DFT results

crystal	symmetry	case	method	remark	result	experiment
Sn5Si4C3	Cm	-	DFT (PBE)	-	formation enthalpy 0.51 eV atom⁻¹	-
W3MoS6Se2	Cm	sheet, 1 monolayer	HSE03	doubtful	ionization potential 6.09 eV	-
yttrium chromium oxide YCrO4	I41/a	(001) slab, 5.6 Å thick film	DFT (PBEsol)	-	electronic DOS in a window of about ±0.2 eV centered on the Fermi energy 0.385 states/eV per atom; spin polarisation near the Fermi level 99.85 %; max. atomic spin moment ms 0.721 μB	-
Nb2W3S5Se5	Cm	sheet, 1 monolayer	optB88-vdW	doubtful	ionization potential 5.74 eV	-
Ge	-	(111) slab, 9.8 Å thick hydrogen-passivated film	PBE+D3(BJ)	doubtful: it includes the strain energy of another functional's geometry	surface energy γ relative to the bulk crystal and gas-phase H2 0.432 J/m²	-
Cs2SnBr3I3	Fmm2	-	DFT-LDA	doubtful	hole effective mass (harmonic mean over directions) 0.817 m_0	-
WMo3Se2Te6	-	neutral tungsten-on-tellurium antisite (site 5 of 6) in a sheet, supercell of 24 atoms	rVV10	-	electronic DOS in a window of about ±0.4 eV centered on the Fermi energy 0.325 states/eV per atom	-
rhombohedral GeSe	-	neutral germanium vacancy, supercell of 32 atoms	DFT (PBEsol)	-	avg. 1NN radial relaxation around the defect (+ outward, − inward) 0.021 Å; largest atomic shift in the host crystal 0.119 Å	-
RuNiAl2 intermetallic	P4/mmm	(110) slab, 6.3 Å thick film	DFT (PBE)	-	electronic DOS in a window of about ±0.2 eV centered on the Fermi energy 0.487 states/eV per atom	-
Mo3S4Se2	Cm	sheet, 1 monolayer	r2SCAN+D3(BJ)-ATM	doubtful	ionization potential 6.18 eV	-
tantalum molybdenum sulfide TaMoS4	P-6m2	sulfur-site arsenic (next to 3 Ta), substitution level 1/16	SevenNet-0 (machine-learned potential)	doubtful: it includes the strain energy of another functional's geometry	substitution energy E_sub 1.41 eV	-
BiSbI6	R3	sheet, 2L	PBE+D3(BJ)	-	ionization potential 6.14 eV	-
mercury telluride HgTe	P3221	tellurium-site chlorine, 1-in-12 doping, with +2.25% equibiaxial strain parallel to (0001)	DFT (PBE)	-	theoretical largest eigenvalue gap in the neighborhood of the Fermi level 0.296 eV; theoretical gap between the highest occupied and lowest unoccupied levels 0.000 eV	undoped HgTe (F-43m): band gap = 0 eV (a semimetal, at an unstated temperature)
trigonal Se	P3221	neutral H interstitial, 27-atom cell, from the pure elements	DFT (PBEsol)	doubtful	formation enthalpy 0.70 eV	-
aluminum hydride AlH3	R-3c	(11-20) slab, 11.0 Å thick film	DFT (PBEsol)	-	ionization potential 6.48 eV	-
ordered Mg0.25Zn0.75O	R3m	(11-20) slab, 6.4 Å thick film	r2SCAN meta-GGA	-	surface energy γ 1.23 J/m²	-